low-pressure Mg3BN3, (11-20)-plane biaxial strain: -0.5% by HSE -> calculated minimum vertical band gap 2.539 eV, energy difference ΔE with respect to the unstrained lattice 0.283 meV per atom, mean biaxial stress (tension positive) -1.027 GPa
CsCl-type KH (space group Pm-3m) by HSE -> calculated minimum vertical band gap 4.750 eV
LiZnSBr (space group P3m1) by HSE -> calculated minimum vertical band gap 3.596 eV
tetragonal Ga2AlP2As (space group I-4m2), at a pressure of 1 GPa by B3PW91 -> calculated minimum vertical band gap 2.666 eV
rhombohedral Zn2SnSiO6 (space group R3) by N12-SX -> calculated minimum vertical band gap 4.259 eV
tetragonal HgZn4Te4S (space group I-4) by HSE -> calculated minimum vertical band gap 1.732 eV
RbBa2SbO (space group P4/mmm), on the lattice of KBa2SbO by DFT-LDA (remark: doubtful: the gap is so narrow that the bands may be crossed or inverted) -> calculated minimum vertical band gap 0.032 eV
trigonal CsAgPtF6 (space group P312) by DFT-LDA -> calculated minimum vertical band gap 2.012 eV
Ga6P2As3Sb (space group P-4m2), +3% biaxial strain in the (001) plane by HSE -> calculated minimum vertical band gap 1.048 eV, energy difference ΔE with respect to the unstrained lattice 15.14 meV per atom, mean biaxial stress (tension positive) 3.394 GPa
Ruddlesden–Popper Sr3Ti2O7 (space group I4/mmm) by RS-DDH -> calculated minimum vertical band gap 4.138 eV
tetragonal H (space group I4/mmm), at a pressure of 2 GPa by HISS -> calculated minimum vertical band gap 11.33 eV [lab value: H2 (P63/mmc) at ambient pressure: band gap 14.5 eV (vacuum-ultraviolet absorption)]
rhombohedral HgZn3S2Te2 (space group R3m) by B1WC -> calculated minimum vertical band gap 0.155 eV
In2AlP2As (space group I-4m2), at 2 GPa by HSE -> calculated minimum vertical band gap 1.899 eV
tetragonal SnSi2 (space group I41/amd) by r²SCAN -> calculated minimum vertical band gap 0.242 eV
tetragonal CuAlS2 (space group P-4m2), at a pressure of 9 GPa by DFT-LDA -> calculated minimum vertical band gap 1.943 eV [lab value: CuAlS2 (chalcopyrite, I-42d) at ambient pressure: band gap 3.49 eV (direct)]
rhombohedral Ba4MgTe5 (space group R-3m) by HSE -> calculated minimum vertical band gap 2.587 eV, hole effective mass m_h* harmonically averaged over directions 0.490 m0, Hill-averaged shear modulus G_H 14.84 GPa, polycrystalline Young's modulus (Hill) 38.70 GPa, elastic tensor component C11 46.77 GPa, elastic tensor component C12 26.19 GPa
LaPbSbO6 (space group P312), at 10 GPa by GW (G0W0 from HSE06) -> calculated minimum vertical band gap 4.856 eV
rhombohedral RbK2ScCl6 (space group R-3), +1.5% [11-20] uniaxial strain, lateral dimensions fixed by DD-PBE0 -> calculated minimum vertical band gap 8.243 eV
cubic ThO2 (space group Fm-3m), uniaxial strain ∥ [111]: -1.5% by HSE -> calculated minimum vertical band gap 6.252 eV [lab value: unstrained ThO2 (Fm-3m): band gap 5.75 eV]
half-Heusler ScRhTe, (001)-plane biaxial strain: +2.25% by DFT-LDA -> calculated minimum vertical band gap 0.171 eV
3R-MoS2 (space group R3m), +3% [0001] uniaxial strain, lateral dimensions fixed by r2SCAN+rVV10 -> calculated minimum vertical band gap 1.808 eV
monoclinic CaRuCdH6 (space group Cm) by MS2 -> calculated minimum vertical band gap 3.298 eV
orthorhombic Mg3V2O8 (space group Cmce) by HSE -> calculated minimum vertical band gap 4.975 eV [lab value: optical gap 3.85 eV (fundamental absorption boundary, optical absorption)]
trigonal PNO (space group P32) by r2SCAN0 -> calculated minimum vertical band gap 8.690 eV